ZrY2P3 (Fmmm)
functional: vdW-DF2
cell volume per atom: 22.5 Å³ per atom

Zn3Hg2S5 (R3m), +1% [11-20] uniaxial strain
functional: SevenNet-l3i5 (machine-learned potential)
cell volume per atom: 22.9 Å³ per atom

K2RbFrOI2 (I4mm)
functional: DFT (PBEsol)
cell volume per atom: 38.4 Å³ per atom

potassium calcium bromide (R-3)
functional: MS-PBEl
cell volume per atom: 39.1 Å³ per atom

AlYLaMg (F-43m)
functional: MS1
cell volume per atom: 26.8 Å³ per atom

Cu3Ba2S5 (Cmmm)
functional: HISS
remark: doubtful: it relaxed to a cell whose proportions differ from the given one's by over 8%
cell volume per atom: 24.9 Å³ per atom

CuPdAg4 (C2/m)
functional: HISS
cell volume per atom: 16.4 Å³ per atom

GaInN2 (R-3m), biaxial ε∥ = +0.8%, (10-10) plane
functional: DFT (r2SCAN)
cell volume per atom: 11.1 Å³ per atom

NiCu2SiO4 (P2/m)
functional: hybrid DFT (HSE06)
cell volume per atom: 10.1 Å³ per atom

LiNbO3-type magnesium titanate, +1% [11-20] uniaxial strain
functional: DFT (PBEsol)
cell volume per atom: 10.2 Å³ per atom
experimental value: unstrained MgTiO3 (R-3): volume 10.26 Å³/atom (diffraction)

AlNi6Zr (P4/mmm)
functional: r2SCAN+SOC
cell volume per atom: 11.9 Å³ per atom

Al2TeSe (P-6m2)
functional: rVV10
cell volume per atom: 28.8 Å³ per atom

Sn5GeSi3C (Cm), biaxial ε∥ = -1.5%, (001) plane
functional: hybrid DFT (HSE06)
cell volume per atom: 24.3 Å³ per atom

Cs4Br2IClF4 (Amm2)
functional: SevenNet-l3i5 (machine-learned potential)
cell volume per atom: 33.7 Å³ per atom

RuSrP (P4/nmm), biaxial ε∥ = -2.4%, (001) plane
functional: hybrid DFT (HSE06)
cell volume per atom: 23.5 Å³ per atom

MgBaB2O5 (C2), biaxial ε∥ = -0.5%, (100) plane
functional: DFT (r2SCAN)
cell volume per atom: 13.0 Å³ per atom

MoZrSe4 (P-6m2)
functional: BEEF-vdW
cell volume per atom: 24.9 Å³ per atom

BiCdSbTe (R3m)
functional: hybrid DFT (HSE06)
cell volume per atom: 39.6 Å³ per atom

GaLaOSeS (P21/m)
functional: DFT (r2SCAN)
cell volume per atom: 19.5 Å³ per atom

CH5NO2 (Pc)
functional: r2SCAN+D3(BJ)
cell volume per atom: 8.4 Å³ per atom

CaMgScWO6 (Cm)
functional: SevenNet-l3i5 (machine-learned potential)
cell volume per atom: 12.1 Å³ per atom

ZrTeHBr (R3m)
functional: rVV10
cell volume per atom: 21.6 Å³ per atom

Mg4LaAl3 (P4/mmm)
functional: PET-MAD-S 1.6 (machine-learned potential)
cell volume per atom: 23.9 Å³ per atom

1T-platinum ditelluride
functional: PET-MAD-S 1.6 (machine-learned potential)
cell volume per atom: 26.5 Å³ per atom
experimental value: volume 24.43 Å³/atom (diffraction)